First-principles data

## Ta2Nb2As5P3 [P1]
DFT (PBEsol) results
bulk modulus: 152 GPa

## Si5GeSn4 [I-4m2], at 4 gigapascals
PET-OMat-S (machine-learned potential) results
remark: without LO-TO splitting
highest zone-center phonon frequency: 371 cm-1

## La4Pd2Zn2BC [I4/mmm], uniaxial [100] strain of -1.2%
PET-MAD-S 1.6 (machine-learned potential) results
volume: 23.1 Å³/atom

## Ta3Tl [P4/mmm]
GAM results
volume: 19.3 Å³/atom

## gamma′-TiNi3
optB88-vdW results
formation energy: -0.49 eV/atom
experiment: TiNi3 (P63/mmc): formation enthalpy = -169 kJ/mol (by direct synthesis calorimetry)

## K2ThAu2Te4 [C2/m]
r2SCAN meta-GGA results
lowest optical phonon at the zone centre (negative if imaginary): 19.45 cm⁻¹

## YSc3O8 [Cm], (010) in-plane biaxial strain of +1.6%
DFT-LDA results
computed smallest direct gap: 3.263 eV

## LiRuAs2O6 [R3]
SevenNet-l3i5 (machine-learned potential) results
remark: not the ground state; doubtful
formation energy: -1.14 eV/atom

## ScInO2 [P6_3/mmc]
DFT (PBEsol) results
hole mass (harmonic mean over directions): 0.361 m_e

## Mg2Cd3S4Se [R3m], (10-10) in-plane biaxial strain of +1.5%
HSE06 hybrid DFT results
computed band gap: 1.96 eV

## Sc2Te2Se [Cc], sheared by +1.5% between the [010] and [001] axes
DFT (PBEsol) results
remark: without LO-TO splitting
highest zone-center phonon frequency: 277 cm-1

## Ba4SrTe5 [R-3m], under uniaxial strain of +3.6% in the [0001] direction, other dimensions fixed
SevenNet-0 (machine-learned potential) results
energy relative to the unstrained cell: 6.415 meV/atom
uniaxial stress, positive in tension: 1.344 GPa

## HfTi4Mn [C2/m], (001) in-plane biaxial strain of -1.2%
DFT (PBEsol) results
remark: without LO-TO splitting
highest zone-center phonon frequency: 293 cm-1

## MoNi3 [I4/mmm], in the MoPt3 lattice
r2SCAN meta-GGA results
lowest optical phonon at the zone centre (negative if imaginary): -45.44 cm⁻¹

## MgGeN2 [R-3m], +1.5% biaxial strain in the (10-10) plane
DFT (PBEsol) results
remark: without LO-TO splitting
highest zone-center phonon frequency: 652 cm-1

## Zn3IrSn8 [Pm-3m]
HSE06 hybrid DFT results
remark: without LO-TO splitting
highest zone-center phonon frequency: 154 cm-1